Simulation summary

LDA predicts that a (001) film of palladium (Pd) (around 10 angstroms thick, outermost palladium swapped out for platinum) has a density of states within about 0.2 eV of the Fermi level of 2.164 states/eV per atom.
MACE-MPA-0+D3(BJ) (machine-learned potential) gives a neutral titanium-site vacancy in KLaTi<sub>2</sub>O<sub>6</sub> (Amm2) (40-atom supercell, elemental reference states) a formation energy of 14.4 eV.
HSE06@PBE predicts that monoclinic hafnium dioxide has a calculated widest gap near the Fermi level of 5.901 eV and a calculated gap between filled and empty levels of 5.901 eV. In the lab, HfO2 (P21/c) shows a band gap of 5.8 eV (monoclinic).
r2SCAN gives Sc<sub>2</sub>InN<sub>3</sub> (C2/m) a lattice constant a of 16.72 Å, a lattice constant b of 3.231 Å, a lattice constant c of 5.594 Å and a β of the conventional cell of 109.2 °.
HSE06 predicts that a neutral Y vacancy in YN (P63/mmc) (48-atom cell) has a largest spin moment on one atom of 0.153 μB.
PBEsol predicts that a neutral Si vacancy in alpha-cristobalite SiO2 (P41212) (24-atom cell) has a net spin moment of the cell of 4 μB and a largest spin moment on one atom of 0.730 μB.
r2SCAN gives the (111) face of copper (Cu) (Fm-3m) (16.8 Å thick) (remark: doubtful: it includes the strain energy of another functional's geometry) a surface energy of 1.5 J/m2. In experiments on Cu (Fm-3m), the mean surface energy is 1.7 J/m² (solid-vapor).
PBEsol gives 2H-silicon a volume of 20 Å³/atom. Measurements on Si (Fd-3m) find a volume of 20.02 Å³/atom (diffraction).
PBE predicts that LaLuO<sub>2</sub>Cl<sub>2</sub> (Imma) has a volume of 19 Å³/atom.
PET-MAD-S 1.6 (machine-learned potential) predicts that the (010) face of brookite (titania) (9.2 Å thick) has a surface energy of 1.2 J/m2. When TiO2 (brookite, Pbca) is measured, the mean surface energy is 1 J/m² (calorimetry).
r²SCAN+rVV10 predicts that phosphorus replacing oxygen in pyrite-type HAlO<sub>2</sub> (site fraction 1/16) (remark: doubtful: it includes the strain energy of another functional's geometry) has a substitution energy of 9.2 eV.
PBEsol predicts that the (001) face of Ru<sub>2</sub>Al<sub>3</sub> (I4/mmm) (7.1 Å thick) has a work function of 3.4 eV.
MACE-MPA-0 (machine-learned potential) predicts that cadmium replacing scandium in YScGaN<sub>3</sub> (P3m1) (site fraction 1/4) has a substitution energy of 5.4 eV.
SevenNet-l3i5 (machine-learned potential) predicts that neutral titanium on the selenium site (site 7 of 7) in TiPt<sub>3</sub>SSe<sub>7</sub> (Pm) (24-atom supercell, elemental reference states) (remark: doubtful: it includes the strain energy of another functional's geometry) has a formation energy of 0.7 eV.
SevenNet-0 (machine-learned potential) predicts that a neutral aluminum-site vacancy in chalcopyrite Ga<sub>0.5</sub>Al<sub>0.5</sub>P (32-atom supercell, elemental reference states) has a formation energy of 3.4 eV.
RPBE+D3 predicts that a neutral lithium-site vacancy (site 3 of 3) in Li<sub>5</sub>AgCl<sub>6</sub> (C2/m) (24-atom simulation cell) has a net spin moment of the cell of 1 μB and a largest spin moment on one atom of 0.215 μB.
r2SCAN predicts that Zn substituting for Ga in A15 Mo3Ga (Pm-3n) (25% Zn) has a lattice constant a of 4.941 Å, a mean distance from the doped site to its 12 nearest neighbours of 2.757 Å and a change in volume per atom of -0.085 %.
LDA predicts that Al<sub>4</sub>SbAs<sub>2</sub>P (P-42m) has a calculated band gap of 0.5 eV.
PBE predicts that Ba<sub>2</sub>SnNbO<sub>6</sub> (P4/mmm) has a lattice constant a of 4.200 Å, a lattice constant c of 8.474 Å, a density of 6.468 g/cm³, a mean distance to the nearest neighbour of 2.235 Å and a mean distance from Nb to its 6 nearest neighbours of 2.056 Å.
PBEsol gives hexagonal close-packed zinc (remark: doubtful: the k-mesh, or the interpolation on it, may be too coarse) a volume of 14 Å³/atom. As measured, it has a volume of 15.21 Å³/atom (diffraction).
PET-OMat-S (machine-learned potential) gives the (110) face of Li<sub>2</sub>AuSn (F-43m) (4.6 Å thick) a surface energy of 0.6 J/m2.
HSE06 predicts that ScAl3N4 (Pm-3m) has a calculated widest gap near the Fermi level of 3.430 eV and a calculated gap between filled and empty levels of 3.430 eV.
r2SCAN gives Ni<sub>3</sub>Te<sub>2</sub> (P2<sub>1</sub>/m) a formation energy of -0.1 eV/atom.
PBE predicts that the (100) face of TiIrO<sub>4</sub> (I-4m2) (7.7 Å thick) has a work function of 5.8 eV.